PBE+D3(BJ) gives TiSSe in P-3m1 a N(E) within ~0.2 eV of EF of 0.275 states/eV per atom.

LAK predicts that titanium niobium carbide (TiNbC2) in R-3m has a N(E) within ~0.2 eV of EF of 0.277 states/eV per atom.

DFT-PBEsol gives tantalum molybdenum nitride (TaMoN2) in P-6m2 a N(E) within ~0.2 eV of EF of 0.437 states/eV per atom and an avg. Fermi velocity vF of 4.937 10⁵ m/s.

r2SCAN+rVV10 predicts that ordered Ge1.5Si0.5C in P3m1 (at 2 GPa) has a N(E) within ~0.2 eV of EF of 0.272 states/eV per atom.

DFT (r2SCAN) gives intermetallic RuMnGa2 in P4/mmm (at 6 GPa) a N(E) within ~0.2 eV of EF of 0.435 states/eV per atom, an avg. Fermi velocity vF of 4.859 10⁵ m/s and a spin polarisation in the vicinity of the Fermi level of -38.56 %.

DFT (LDA) gives iron nickel boride (FeNiB2) in Amm2 (-2.4% uniaxial strain along [010]) a N(E) within ~0.2 eV of EF of 0.496 states/eV per atom, an avg. Fermi velocity vF of 2.246 10⁵ m/s, a spin polarisation in the vicinity of the Fermi level of 4.98 %, a highest spin moment of any atom of 0.354 μ_B, a strain energy Es of 3.333 meV/atom and an applied uniaxial stress (σ > 0 for tension) of -5.452 GPa.

DFT-PBE predicts that intermetallic CuPt7 in Fm-3m has a N(E) within ~0.2 eV of EF of 1.162 states/eV per atom.

DFT-PBE gives ordered Si0.5Ge0.5 in I-4m2 a N(E) within ~0.2 eV of EF of 0.359 states/eV per atom and an avg. Fermi velocity vF of 13.34 10⁵ m/s.

DFT-PBEsol predicts that intermetallic AgSn2 in Fm-3m (on the lattice of IrSn2) (remark: doubtful) has a N(E) within ~0.2 eV of EF of 0.450 states/eV per atom and an avg. Fermi velocity vF of 11.31 10⁵ m/s.

DFT-PBEsol gives intermetallic Fe5Co3PtNi in Amm2 (-1% biaxial strain in the (001) plane) a N(E) within ~0.2 eV of EF of 1.036 states/eV per atom, a spin polarisation in the vicinity of the Fermi level of -36.61 %, a highest spin moment of any atom of 2.591 μ_B, a strain energy Es of 1.123 meV/atom and a mean in-plane stress (negative in compression) of -1.759 GPa.

DFT (r2SCAN) predicts that niobium titanium nitride (NbTiN2) in P4/mmm (on the lattice of HfTiN2) has a N(E) within ~0.2 eV of EF of 0.468 states/eV per atom, an avg. Fermi velocity vF of 7.889 10⁵ m/s, a Hill shear modulus of 148.6 GPa, an E_VRH of 372.0 GPa, an elastic stiffness coefficient c11 of 438.5 GPa and an elastic stiffness coefficient c12 of 194.9 GPa.

DFT-PBE predicts that TaNbAsP in Pmm2 (-1.5% biaxial strain in the (001) plane) (remark: doubtful) has a N(E) within ~0.2 eV of EF of 0.127 states/eV per atom.

DFT-PBEsol predicts that zirconium tantalum carbide (Zr4TaC5) in I4/mmm (+1.6% uniaxial strain along [100], other dimensions held) has a N(E) within ~0.2 eV of EF of 0.206 states/eV per atom, a strain energy Es of 4.564 meV/atom and an applied uniaxial stress (σ > 0 for tension) of 7.502 GPa.

DFT-PBEsol predicts that titanium palladium cobalt silicide (Ti2PdCoSi4) in Pm (at 3 GPa) has a N(E) within ~0.2 eV of EF of 0.507 states/eV per atom.

WC gives γ-TiH in P42/mmc (+1.2% biaxial strain in the (001) plane) a N(E) within ~0.2 eV of EF of 0.573 states/eV per atom, an avg. Fermi velocity vF of 2.480 10⁵ m/s, a strain energy Es of 1.667 meV/atom and a mean in-plane stress (negative in compression) of 1.971 GPa.

DFT-PBE gives TlMnLaMoO6 in F-43m a N(E) within ~0.2 eV of EF of 0.376 states/eV per atom, a spin polarisation in the vicinity of the Fermi level of -2.81 % and a highest spin moment of any atom of 3.511 μ_B.

DFT (r2SCAN) predicts that thorium rhodium silicide (ThRh2Si2) in I4/mmm (+2.4% biaxial strain in the (100) plane) has a N(E) within ~0.2 eV of EF of 0.503 states/eV per atom, a strain energy Es of 16.53 meV/atom and a mean in-plane stress (negative in compression) of 6.219 GPa.

PW91 predicts that intermetallic PtNi4 in R-3m has a N(E) within ~0.2 eV of EF of 1.649 states/eV per atom, a spin polarisation in the vicinity of the Fermi level of -77.45 % and a highest spin moment of any atom of 0.737 μ_B.

r2SCAN+D4 predicts that InBSb2 in R3m has a N(E) within ~0.2 eV of EF of 0.154 states/eV per atom.

DFT (r2SCAN) predicts that TaPbSe2 in P-6m2 (at 3 GPa) has a N(E) within ~0.2 eV of EF of 0.390 states/eV per atom and an avg. Fermi velocity vF of 5.341 10⁵ m/s.

DFT (r2SCAN) gives copper fluoride (Cu2F3) in R-3c (on the lattice of Ag2F3) a N(E) within ~0.2 eV of EF of 0.986 states/eV per atom, a spin polarisation in the vicinity of the Fermi level of -100 % and a highest spin moment of any atom of 0.429 μ_B.

rSCAN gives intermetallic Li2PdGa in F-43m a N(E) within ~0.2 eV of EF of 0.344 states/eV per atom and an avg. Fermi velocity vF of 9.044 10⁵ m/s.

DFT-PBE predicts that ordered Li2Sn0.5Si0.5P2 in Amm2 (at 3 GPa) has a N(E) within ~0.2 eV of EF of 0.214 states/eV per atom.

DFT (r2SCAN) predicts that ordered Ta0.5Nb0.5N in C2/m (-1.6% uniaxial strain along [100]) has a N(E) within ~0.2 eV of EF of 0.308 states/eV per atom, a strain energy Es of 2.686 meV/atom and an applied uniaxial stress (σ > 0 for tension) of -4.897 GPa.

vdW-DF-cx gives rock-salt GeC in Fm-3m a N(E) within ~0.2 eV of EF of 0.419 states/eV per atom and an avg. Fermi velocity vF of 6.975 10⁵ m/s.

DFT-PBEsol predicts that ordered Cs0.5K0.5 in Pm-3m (-3% biaxial strain in the (001) plane, other dimensions held) has a N(E) within ~0.2 eV of EF of 0.956 states/eV per atom, an avg. Fermi velocity vF of 4.201 10⁵ m/s, a strain energy Es of 2.873 meV/atom and a mean in-plane stress (negative in compression) of -0.179 GPa.

r2SCAN+rVV10 predicts that FeNiO2 in P4/mmm (-2.25% biaxial strain in the (001) plane, other dimensions held) has a N(E) within ~0.2 eV of EF of 0.635 states/eV per atom, an avg. Fermi velocity vF of 1.528 10⁵ m/s, a spin polarisation in the vicinity of the Fermi level of -100 % and a highest spin moment of any atom of 3.785 μ_B.

DFT (r2SCAN) predicts that C54 TiSi2 in Fddd has a N(E) within ~0.2 eV of EF of 0.344 states/eV per atom.

DFT-PBEsol gives ordered Hf0.4Zr0.2Ti0.4N in Imm2 a N(E) within ~0.2 eV of EF of 0.394 states/eV per atom.

DFT (r2SCAN) predicts that CoRuAl2 in P4/mmm (+3% uniaxial strain along [001]) has a N(E) within ~0.2 eV of EF of 0.435 states/eV per atom and an avg. Fermi velocity vF of 4.887 10⁵ m/s.

Experiment gives La2NiO4 (P42/ncm) an ordered moment of 1.7 μB (for Ni, roughly). DFT-PBE gives lanthanum nickel oxide (La2NiO4) in I4/mmm a N(E) within ~0.2 eV of EF of 0.265 states/eV per atom, a spin polarisation in the vicinity of the Fermi level of -47.77 % and a highest spin moment of any atom of 0.517 μ_B.

DFT-PBEsol gives intermetallic Ti2Sn in P63/mmc (remark: doubtful) a N(E) within ~0.2 eV of EF of 0.557 states/eV per atom.